Simulation summary

Q: What does r2SCAN+rVV10 give for the (110) surface of orthorhombic MgSiN2 (space group Pna21) (remark: may be polar)?
A: The surface energy σ is 2.6 J/m².

Task: estimate the r2SCAN+rVV10 result for the (0001) O7P2Tl4 surface (space group P-3m1, #164).
Answer: electron affinity (semilocal DFT) 2.59 eV and semilocal ionization energy 5.67 eV

Task: estimate the r2SCAN result for the (40-1) surface of InGa3O6 (space group Cm) (remark: may be polar).
Answer: surface energy σ 1.0 J/m²

Q: What does r2SCAN give for RbTaO3 (space group R3m)?
A: The volume per atom is 13 A^3/atom.
Measurements on RbTaO3 (C2/m) find a volume of 16.53 Å³/atom (diffraction).

Task: estimate the HSE06 result for B2CdO6Ti (space group R-3, #148).
Answer: minimum vertical separation between the two lowest conduction bands near the CBM (HSE06, up to 5 eV) 0.10 eV

Task: estimate the r2SCAN result for Ag2GeO6Te (space group R3, #146).
Answer: electronic dielectric permittivity εel (r2SCAN meta-GGA) 4.38

Q: What does r2SCAN+rVV10 give for alpha-GeTe (space group R3m) (no spin)?
A: The volume per atom is 27 A^3/atom.
In the lab, GeTe (Fm-3m) shows a volume of 26.81 Å³/atom (diffraction).

Q: What does r2SCAN+rVV10 give for vanadium tungsten oxide (VW2O8) (space group C2/m, #12)?
A: The formation energy is -2.3 eV/atom.

Q: What does G0W0 with spin-orbit coupling give for bismuth gold oxide (BiAuO2) (space group P21/m, #11)?
A: The theoretical band gap is 1.8 eV.

Task: estimate the r2SCAN result for Mn3Co4Al (space group Im-3m).
Answer: formation energy -0.2 eV/atom

Task: estimate the the study of a defect (r2SCAN, against HSE06's band edges, with one trapped carrier's self-interaction removed) result for P_{Mo} in orthorhombic Al2Mo3O12.
Answer: defect formation energy at mid-gap under the most favorable growth conditions 1.28 eV

Q: What does r2SCAN+rVV10 give for ordered MoTe1.5Se0.5 (space group P-6m2, #187)?
A: The volume per atom is 24 A^3/atom.

Task: estimate the r2SCAN result for ZrNb2Fe9 (space group R-3m).
Answer: volume per atom 14 A^3/atom

Q: What does r2SCAN give for O_{i} in vanadium molybdenum carbide (VMo2C2) (space group R-3m, #166)?
A: The O–host binding energy for a single guest atom is 1.43 eV, the volume occupied by a single inserted O atom is 4.6 Å³ and the O-induced change in net cell magnetic moment (one atom added) is 0.00 μ_B.

Task: estimate the r2SCAN+rVV10 result for copper mercury gallium telluride (CuHg2GaTe4) (space group I-42m, #121).
Answer: volume per atom 31 A^3/atom

Task: estimate the r2SCAN result for the Zr-Ti-Ga compound Zr3Ti2Ga3 (space group P63/mcm, #193).
Answer: lowest formation energy of an AB + BA antisite defect pair 0.52 eV